First-principles data

## In3AlP3As in Pmm2
PET-MAD-S 1.6 (machine-learned potential) results
bulk modulus B0: 66 GPa

## MnBiO3 in Pm-3m
LDA (VWN) results
total magnetic moment per atom: 0.72 μB/atom
expt.: MnBiO3 (monoclinic distorted perovskite, C2/c): saturation moment per atom = 0.784 μB (magnetization)

## InAl3PSb3 in R3m
v2-sregTM results
CBM effective mass: 0.11 m0

## MoRuCo in Amm2, biaxial ε∥ = +0.5%, (001) plane
r2SCAN results
lattice parameter along the a axis: 4.245 angstrom
cell parameter along the b axis: 2.683 angstrom
unit cell dimension c: 13.81 angstrom
density ρ: 10.80 g/cm³
⟨dNN⟩: 2.566 angstrom
minimum first-shell coordination distance d_min of Mo: 2.551 angstrom

## RhCo3 in Imm2
PBEsol+DMFT results
largest long-lived d-shell local moment in the paramagnetic state: 0.749 μ_B
maximum instantaneous local moment of a d shell: 1.636 μ_B
quasiparticle mass renormalization: 2.055

## BaTiS3 in P3m1
r2SCAN results
lattice parameter along the a axis: 4.359 angstrom
unit cell dimension c: 7.211 angstrom
density ρ: 3.937 g/cm³
⟨dNN⟩: 2.589 angstrom

## Ga4NP2As in Pmm2
PBEsol results
atomic volume: 18.2 Å³/atom

## Co2PtCu2 in R-3m
r2SCAN-L results
total magnetic moment per atom: 0.73 μB/atom

## RbAsF4 in C2
PBEsol results
calculated lowest direct band-gap energy E_dir: 4.796 eV

## Pd7Ge in Fm-3m, biaxial ε∥ = +1.2%, (001) plane
PET-OMat-S (machine-learned potential) results
atomic volume: 15.3 Å³/atom

## Pd2AuTe6 in P-31m, biaxial ε∥ = -2.4%, (0001) plane
r2SCAN results
atomic volume: 24.9 Å³/atom

## Ta2AgCo3Ni2 in Cmmm
HSE06 results
mean density of states in a window of roughly ±0.2 eV centred on EF: 0.222 states/eV per atom